Measurements on CrN (Fm-3m) find a volume of 8.92 Å³/atom (diffraction). DFT-PBE predicts that chromium nitride (CrN) (P6₃mc) (no spin) has a mean atomic volume of 8.2 A^3/atom.